Simulation summary

Q: What does PBEsol give for Al5C3N (P63mc) (+1% axial strain in the [11-20] direction) (remark: without LO-TO splitting)?
A: The highest-frequency Γ mode without LO–TO splitting is 864 1/cm.
As measured, unstrained Al5C3N (P63mc) has a highest zone-centre phonon of 855 cm⁻¹ (powder, Raman backscattering).

Task: estimate the HSE06 result for BeSiBiSb (Cc).
Answer: calculated energy gap 0.82 eV

Task: estimate the r²SCAN+SOC result for Ca6InGaO2 (Fm-3m) (under an applied pressure of 1 GPa).
Answer: volume 21.9 Å³ per atom

Task: estimate the HSE06 result for BaPbSSe (R3m).
Answer: calculated energy gap 2.42 eV

Q: What does r2SCAN give for BiAuOSe (Cmme)?
A: The mass density is 10.59 g cm⁻³, the avg. NN distance r_NN is 2.435 Å, the length of lattice vector a is 5.657 Å, the lattice parameter b is 5.702 Å, the lattice parameter c is 9.740 Å and the Bi-site bond length averaged over the 4 nearest neighbours is 2.354 Å.

Q: What does r2SCAN give for InB4AsSb4 (R3m)?
A: The calculated energy gap is 0.00 eV.

Q: What does r2SCAN give for Cd2SnGeN4 (I-4) (constrained to the Zn2SnGeN4 lattice)?
A: The avg. NN distance r_NN is 1.903 Å and the Cd-site bond length averaged over the 4 nearest neighbours is 2.136 Å.

Task: estimate the HSE06 result for LaLiSTe (R-3m) ((10-10) in-plane biaxial strain of +1.5%).
Answer: calculated energy gap 2.85 eV

Q: What does LDA give for β-Mg2Si (remark: without LO-TO splitting)?
A: The highest-frequency Γ mode without LO–TO splitting is 293 1/cm.
As measured, it has a highest zone-centre phonon of 267 cm⁻¹ (at 300 K).

Q: What does BEEF-vdW give for SnFe3Ge2 (P6/mmm)?
A: The net magnetization is 0.85 Bohr magnetons per atom.

Task: estimate the LDA result for Mg2CuInS4 (I-42m).
Answer: harmonic average of the effective mass of holes over crystal directions 0.523 m_0, isotropic shear modulus μ (Hill approximation) 22.43 GPa, VRH Young's modulus 60.91 GPa, single-crystal elastic constant C11 88.14 GPa, single-crystal elastic constant C12 64.63 GPa and single-crystal elastic constant C13 61.99 GPa

Q: What does r2SCAN give for Sn7PbO12 (P1)?
A: The formation enthalpy is -1.43 eV atom⁻¹.

Task: estimate the r2SCAN result for Y2PS (C2/m).
Answer: density of states within about 0.4 eV of the Fermi energy 0.322 states/eV per atom and highest phonon frequency at q = 0 for the cell used in the calculation 325.8 1/cm

Task: estimate the HSE06 result for SrCuAl3 (Fmm2).
Answer: volume 20.5 Å³ per atom

Q: What does PBEsol+D3(BJ) give for Sn2Sb2Se5 (Cm)?
A: The formation enthalpy is -0.32 eV atom⁻¹.
Measurements on Sn2Sb2Se5 (phase not stated) find a formation enthalpy of -338.6 kJ/mol (298 K, EMF).

Task: estimate the PBEsol result for Li2BaSe2 (P-3m1).
Answer: bulk modulus B_0 36 GPa

Q: What does PBEsol give for Sr6SnGeNF (F-43m)?
A: The longitudinal wave velocity of the polycrystalline aggregate is 4.298 km s⁻¹, the transverse wave speed c_T in a polycrystalline solid is 2.679 km s⁻¹ and the elastic-constant Debye temperature T_D is 293.8 K.

Q: What does r2SCAN give for BaSrMo2O8 (Pm)?
A: The volume is 16.4 Å³ per atom.

Q: What does HSE06 give for TaTiGe2 (P2/m)?
A: The calculated energy gap is 0.00 eV.

Q: What does r²SCAN+D3(BJ)-ATM give for BaCu2GeS4 (P3121) (under an applied pressure of 3 GPa) (remark: without LO-TO splitting)?
A: The highest-frequency Γ mode without LO–TO splitting is 415 1/cm.

Task: estimate the LDA result for Ta2RuRh (Fm-3m).
Answer: volume 15.3 Å³ per atom

Q: What does DD-r²SCANH give for BaTiNb2O8 (P-3m1) (-3% axial strain in the [11-20] direction)?
A: The calculated direct band gap is 5.633 eV.

Q: What does PET-OMAD-S (machine-learned potential) give for Ga4BNP4 (R3m)?
A: The formation enthalpy is -0.22 eV atom⁻¹.

Task: estimate the PBEsol result for Al2Pt (I4/mcm).
Answer: formation enthalpy -0.70 eV atom⁻¹
When Al2Pt (Fm-3m) is measured, the formation enthalpy is -252 kJ/mol (quoted from the de Boer and Pretorius compilations).